## Heusler TiFe2Sn, shear strain of +1.8% between the [001] and [110] directions
HSE06 results
lowest Γ-point phonon frequency excluding acoustic modes (imaginary reported as negative): 237.8 cm⁻¹

## tetragonal Zr3ScAg4 (I4mm, #107)
MACE-MPA-0 (machine-learned potential) results
C44: 63.34 GPa
Hill-averaged Poisson ratio: 0.331
longitudinal wave speed cL in a polycrystal: 4.349 km/s
aggregate shear-wave velocity VS: 2.187 km/s
elastic-constant Debye temperature TD: 268.6 K

## rhombohedral CsAg2RhF6 (R-3, #148), +1.6% [11-20] uniaxial strain, lateral dimensions fixed
rev-vdW-DF2 results
calculated band gap Eg: 1.46 eV

## fluorite-type SrCl2
PBEsol results
orientation-averaged phonon thermal conductivity at 300 K: 2.853 W/(m K)
direction-averaged lattice contribution to the thermal conductivity at 300 K with every element isotopically pure: 2.875 W/(m K)
measured: thermal conductivity = 2.3 W/(m K) (300 K)

## La4Mg3Ga (R-3m), -1.5% uniaxial strain along [1-100]
HSEsol results
calculated band gap Eg: 0.00 eV

## HfSi2GeO8 (Cmm2)
PBEsol results
electron band mass: 0.43 m_e

## monoclinic Ga4N3Sb (Pm, #6)
AM05 results
near-Fermi-level density of states (DOS, window half-width ≈ 0.2 eV): 0.191 states/eV per atom

## trigonal Pb5SnS5Te (P3m1, #156)
HSE06 results
lowest Γ-point phonon frequency excluding acoustic modes (imaginary reported as negative): 17.57 cm⁻¹

## monoclinic K6Au2IBr3 (C2, #5)
LDA results
hole effective mass mh* harmonically averaged over directions: 3.506 m_e

## cubic Ba2ErPO6 (Fm-3m, #225)
LDA+U results
maximum site-projected spin moment: 2.934 μB

## In4AlP3As2 (R3m)
PBEsol results
electron band mass: 0.04 m_e

## tetragonal Y4Ir3Pd (P4/mmm, #123)
PBEsol results
near-Fermi-level density of states (DOS, window half-width ≈ 0.2 eV): 0.512 states/eV per atom

## tetragonal Sc2CoIn (P4/mmm, #123)
HSE06 results
heat of formation: -0.59 eV/atom

## Mg2SeTe (R-3m)
LDA results
heat of formation: -1.04 eV/atom

## CuIn (P63/mmc)
r2SCAN results
volume per atom: 18.6 Å³/atom

## SnGe6Si (P3m1), at 1 GPa
PET-MAD-S 1.6 (machine-learned potential) results
lowest Γ-point phonon frequency excluding acoustic modes (imaginary reported as negative): 42.15 cm⁻¹

## tetragonal ScTiPd4Al2 (P4/mmm, #123)
PBEsol results
heat of formation: -0.88 eV/atom

## tetragonal BaCu2P2 (I4/mmm, #139)
MACE-MPA-0 (machine-learned potential) results
heat of formation: -0.52 eV/atom

## trigonal ZrHf2SSe5 (P3m1, #156), under 1.5 GPa
DSH results
calculated min. direct gap: 1.737 eV

## C15 TiCo2, ε_biax = +3% in the (110) plane, all other strains zero
PET-MAD-S 1.6 (machine-learned potential) results
remark: without LO-TO splitting
ω_max(Γ): 354 cm⁻¹

## thortveitite-type Sc2Si2O7
PET-OMAD-S (machine-learned potential) results
volume per atom: 11.5 Å³/atom
measured: volume = 11.47 Å³/atom (diffraction)

## tetragonal SrZrO2S (P4mm, #99)
PET-OMAD-S (machine-learned potential) results
compression modulus: 92 GPa

## tetragonal Ga4PN2Sb (P-4m2, #115)
HSE06 results
remark: without LO-TO splitting
ω_max(Γ): 527 cm⁻¹

## monoclinic Y2Si2S7 (C2/m, #12)
SevenNet-l3i5 (machine-learned potential) results
volume per atom: 25.0 Å³/atom